formula & space group & system & measured & method & remark & result \\
\hline
Mn3AlB4 & Pmmm & - & - & SevenNet-l3i5 (machine-learned potential) & doubtful: it relaxed to a cell whose proportions differ from the given one's by over 8% & atomic volume 8.6 Å^3/atom \\
VCd3 & Pm-3m & -1% uniaxial strain along [110] & - & r2SCAN meta-GGA & not the ground state & density 8.184 g/cm³; mean nearest-neighbour distance 3.003 Å; shortest V–X distance (X in the first shell) 3.003 Å; distance from vanadium to the furthest atom in its first coordination sphere 3.039 Å; ⟨ε⊥⟩ 0.363 % \\
FeRh2Al3 & P4/mmm, No. 123 & - & - & GGA-PBEsol & - & density of states within about 0.2 eV of the Fermi energy 0.562 states/eV per atom; shear modulus (VRH average) 122.8 GPa; aggregate Young's modulus Y (VRH) 307.5 GPa; stiffness matrix element C11 354.9 GPa; stiffness matrix element C12 131.0 GPa; stiffness matrix element C13 133.4 GPa \\
Cs5AgAs2 & R-3m & - & - & GGA-PBEsol & - & density 4.936 g/cm³; mean nearest-neighbour distance 3.245 Å; unit-cell edge length a 6.158 Å; c-axis length 28.35 Å; Cs-site bond distance averaged over the first neighbor shell 3.911 Å \\
CsKI2O6 & Pm, No. 6 & (001) in-plane biaxial strain of +1.5% & - & HSE06 hybrid DFT & - & computed Eg (direct) 4.370 eV; strain energy 0.858 meV atom⁻¹; avg. in-plane stress (+ = tension) 0.658 GPa \\
MnCd2Bi3S6 & C2/m & - & - & HSE06 hybrid DFT & not the ground state & magnetic moment 0.25 μB/atom \\
BiSbTe & Pnma, No. 62 & - & - & PET-MAD-S 1.6 (machine-learned potential) & - & atomic volume 34.3 Å^3/atom \\
Fe5Ir & Cmmm, No. 65 & under 2.5 GPa & - & r2SCAN meta-GGA & - & computed electronic band gap 0.00 eV \\
CsSrH3 & Pm-3m & -1% uniaxial strain along [001] & - & PET-OMat-S (machine-learned potential) & without LO-TO splitting & highest phonon wavenumber at q = 0 (without LO–TO splitting) 1035 cm-1 \\
SrAg4Zn & P-6m2 & +3% biaxial strain in the (0001) plane & - & r2SCAN meta-GGA & - & lattice strain Δd/d0 of the (0001) planes -2.444 % \\
HfZrTaS6 & R3 & - & - & r2SCAN+D3(BJ) & - & atomic volume 21.2 Å^3/atom \\
Ta5CoRu5Pt & Imm2 & - & - & GGA-PBEsol & - & formation enthalpy -0.34 eV per atom \\
Ru2Co4Cu & R3m, No. 160 & - & - & optPBE-vdW & - & magnetic moment 0.78 μB/atom \\
NiHgF6 & R-3, No. 148 & - & - & r2SCAN meta-GGA & - & computed electronic band gap 1.71 eV \\
L10 VRh & - & under 6 GPa & VRh (P4/mmm) at ambient pressure: volume = 13.58 Å³/atom (diffraction) & HSE06 hybrid DFT & - & atomic volume 12.9 Å^3/atom \\
CdLa2MnO6 & R-3, No. 148 & - & - & PBEsol+SOC & - & highest spin magnetic moment among all atomic sites 2.687 μB; largest single-atom μ_orb (magnitude) 0.027 μB \\